formula	space group	system	lab value	theory	result
SrFe$_2$SiO$_5$	P2$_1$/c	-	-	r²SCAN+U	largest atomic moment 3.33 μB; magnetisation 0.00 T; lead of parallel spins over the best other order -44 meV per magnetic atom
lanthanum zirconium oxide LaZrO$_2$	P3	-	-	r²SCAN	formation energy -2.9 eV per atom
chromium silicide Cr$_5$Si$_3$	F222	(012) slab	-	r²SCAN	surface energy 1.8 J/m²
nickel vanadium telluride NiVTe$_2$	Pmna	-	-	r²SCAN+rVV10	shear modulus 17 GPa; Young's modulus 45 GPa
Sr2Ru2O7	Ima2	-	-	HSE06	calculated least direct gap 1.58 eV
yttrium molybdenum nitride YMo$_2$N$_5$	P2$_1$/c	-	-	r²SCAN	volume 15 Å³ per atom
Nb$_2$Tc intermetallic	I4/mmm	(105) slab	-	r²SCAN	surface energy 2.9 J/m²
CuAlSnF7	P1	-	-	r²SCAN+rVV10	calculated least direct gap 1.49 eV
copper gallium oxide Cu$_5$GaO$_4$	P$\bar{3}$m1	no spin	-	r²SCAN	volume 12 Å³ per atom
strontium sulfate	I$\bar{4}$2m	-	SrSO4 (Pnma): volume 12.78 Å³/atom (diffraction)	r²SCAN	volume 14 Å³ per atom
AgNi$_3$Fe$_2$O$_4$(BO$_3$)$_2$	Pbam	-	-	HSE06	calculated least direct gap 2.01 eV; density 5.43 g/cm³; energy above competing phases 57 meV/atom
sodium osmium antimonide Na$_3$Os$_2$Sb$_5$	P1	-	-	r²SCAN	density 7.17 g/cm³; energy above competing phases 285 meV/atom; cohesive energy 3.23 eV/atom; states at Fermi level 0.37 per eV per atom
CuSiO3	Pnma	start: r²SCAN	-	DFT (r²SCAN)	band gap of the r2SCAN run from which G0W0 starts 1.62 eV
Ti$_4$NiBe$_3$ intermetallic	Im$\bar{3}$m	-	-	r²SCAN	calculated band gap 0.0 eV
Sc$_2$SbTe$_5$	P1	-	-	r²SCAN+rVV10	volume 31 Å³ per atom
hafnium tantalum oxide HfTa$_2$O$_7$	P2$_1$/c	-	-	r²SCAN+rVV10	formation energy -3.3 eV per atom